Computed values

SevenNet-l3i5 (machine-learned potential) predicts that CuPRh (P-62m) has a volume per atom of 12.7 A^3/atom.

GFN1-xTB (tight binding) predicts that AsIn<sub>8</sub>P<sub>7</sub> (Fmm2) (-1% biaxial strain in the (001) plane) has a volume per atom of 26.6 A^3/atom.

When unstrained O2Si (P6222) is measured, the volume is 13.23 Å³/atom (diffraction). DFT (PBEsol) predicts that β-quartz O<sub>2</sub>Si (-2% biaxial strain in the (0001) plane) has a volume per atom of 13.6 A^3/atom.

rVV10 gives S<sub>2</sub>Se<sub>2</sub>SnTi (P3m1) (-0.5% biaxial strain in the (0001) plane) a volume per atom of 23.2 A^3/atom.

DFT (PBE) gives Ge<sub>4</sub>Se<sub>3</sub>Te (R3m) (+3.6% uniaxial strain along [0001]) a volume per atom of 25.6 A^3/atom.

When unstrained F6K2Si (Fm-3m) is measured, the volume is 14.47 Å³/atom (diffraction). PET-OMat-S (machine-learned potential) predicts that cubic F<sub>6</sub>K<sub>2</sub>Si (-0.8% uniaxial strain along [001]) has a volume per atom of 15.6 A^3/atom.

MACE-MPA-0+D3(BJ) (machine-learned potential) gives Hg2ZnSTe2 (P3m1) a volume per atom of 29.9 A^3/atom.

SevenNet-l3i5 (machine-learned potential) predicts that BaZrPb2Se7 (Imma) (at 4.5 GPa) has a volume per atom of 28.7 A^3/atom.

In experiments on unstrained AsBO4 (I-4), the volume is 11.26 Å³/atom (diffraction). DFT (LDA) predicts that cristobalite-type AsBO<sub>4</sub> (I-4) (+2% biaxial strain in the (110) plane) has a volume per atom of 11.3 A^3/atom.

MACE-MPA-0 (machine-learned potential) gives Al<sub>2</sub>GaP<sub>3</sub> (Cmc2<sub>1</sub>) (Cmc21 order with 56% unlike pairs) a volume per atom of 20.9 A^3/atom.

PET-OMat-S+D3(BJ) (machine-learned potential) gives C<sub>8</sub>Si<sub>7</sub>Sn (Cm) a volume per atom of 10.9 A^3/atom.

PBE+D3 gives ZnO (P63mc) a volume per atom of 12.3 A^3/atom.